Simulation summary

* alpha-NaAlO2: r²SCAN+rVV10 formation enthalpy -2.8 eV/atom [measured: NaAlO2 (Pna21): formation enthalpy -1133 kJ/mol (298 K)]
* Co2TeO6 (P-31m): r²SCAN+U formation enthalpy -1.1 eV/atom
* BaPb2P2 (R-3m): r2SCAN volume 31 Å3/atom
* NiAs-type MnSe: r²SCAN+rVV10 maximum magnetic moment on an individual atom 4.30 μ_B, net magnetization 0.00 T, energy advantage of parallel spin alignment over the best alternative arrangement -192 meV per magnetic atom
* L12 YbIn3: linear response in PBEsol EPC constant λ 0.21
* NbSe2Br2 (C2/m): HSE06 computed smallest direct band-gap energy Eg,dir 1.78 eV
* TlCa2SbTe4 (Cmmm): LDA ε(0) 67
* ZrMoP2 (Imm2): r2SCAN flat-surface solar absorptance 51 %, −ε′/ε″ (633 nm) 0.00, R(633 nm) 51 %, visible light transmittance of a film 10 nm thick 19 %, absolute reflectance anisotropy between polarizations at 633 nm 4 points, ⟨ε2^inter⟩ (λ = 800–2500 nm) 21.4
* Bi2O2(C4O4) (C2/m): r2SCAN clamped-ion dielectric permittivity ε(∞) 4.36
* NaLaO2 (I4_1/amd): r²SCAN+rVV10 volume 16 Å3/atom
* Rb2HfSe3 (R-3): r²SCAN+rVV10 formation enthalpy -1.5 eV/atom
* BiBr3 (Pnnm): r²SCAN+D4 volume 35 Å3/atom [measured: BiBr3 (C2/m): volume 36.37 Å³/atom (diffraction)]
* ThCoAsH2 (P6_3/mmc): r2SCAN highest zone-centre vibrational wavenumber excluding the longitudinal-optical (LO) shift 1633 cm⁻¹, lowest optical phonon frequency 72 cm⁻¹, in-phase vibration frequency of H and its periodic replicas 1167 cm⁻¹
* Cs2PbGeBr6 (P4mm): r²SCAN+rVV10 formation enthalpy -1.3 eV/atom
* Cs6OTe2 (Fm-3m): the learned potential PET-MAD relative energy ΔE of the lowest-energy competitor found (crystal = 0, energies and relaxed geometries from the same ML force field) 18 meV per atom
* Na4SrAs2 (R-3m): r²SCAN+rVV10 computed Kane energy parameter of the lowest vertical band-to-band transition 3.35 eV, computed optical absorption edge minus bandgap 0.10 eV
* CsAlSiS4 (C2): r²SCAN+rVV10 ε(0) 5
* KPb2BiTe (R3m): r²SCAN+rVV10 ρ_calc 7.13 g/cm³, energy relative to competing phases 34 meV per atom, cohesive energy 2.86 eV/atom
* CaGa3 (Pm-3m): r²SCAN, for the best-conducting or the mean polarisation lowest plasmon energy for the most conductive or the average polarisation 13.43 eV
* Sn5O2(PO4)2 (C2): r2SCAN net magnetization 0.0 μ_B/atom
* CaPt (Cmcm): r2SCAN ρ_calc 8.56 g/cm³, energy relative to competing phases 33 meV per atom, cohesive energy 4.82 eV/atom, DOS at the Fermi level 0.13 per eV per atom
* RbTlSb2Te4 (P2/m): r²SCAN+rVV10 (remark: without LO-TO splitting) highest-frequency Γ mode without LO–TO splitting 154 cm⁻¹
* CaBiO2Br (Cmcm): r2SCAN computed band gap 3.7 eV
* HfCu4Be (R3m): r2SCAN volume 12 Å3/atom
* AlB2-type ScB2 (P6/mmm): r2SCAN r2SCAN logarithmically averaged phonon energy ħω_log 53.5 meV, London magnetic penetration depth of the defect-free crystal from r2SCAN 41 nm, ξ0 (clean limit, r2SCAN) 6556 nm, r2SCAN-calculated λ × mean-squared phonon energy 1171 meV²
* YRu3Si2 (P6/mmm): PBEsol net magnetization 0.0 μ_B/atom
* LuHSe (P6_3/mmc), carriers: holes: PBEsol, with HSE06's band energies full-matrix-element hole mobility along the axis where it is largest 330 cm²/Vs, hole mobility perpendicular to the c axis in a tetragonal, trigonal or hexagonal crystal 330 cm²/Vs, μp ∥ c (uniaxial crystal) 86 cm²/Vs, weighted hole mobility μ(m*_DOS/me)^(3/2) 48 cm²/Vs, hole transport relaxation time τh 35 fs, thermopower magnitude at a hole density of 10¹⁸ cm⁻³ from the same model 330 uV/K
* KCdSb (P63/mmc): r2SCAN formation enthalpy -0.5 eV/atom
* KCu8Se8 (I4/mmm): r²SCAN+rVV10 ρ_calc 5.90 g/cm³, cohesive energy 3.54 eV/atom, DOS at the Fermi level 0.64 per eV per atom
* AuCdSb (F-43m): r²SCAN, for the best-conducting or the mean polarisation lowest plasmon energy for the most conductive or the average polarisation 10.88 eV
* LiSrAl (P-6m2): PBE net magnetization 0.0 μ_B/atom
* NaAuTe2 (P2_1/c): r²SCAN+rVV10 formation enthalpy -0.3 eV/atom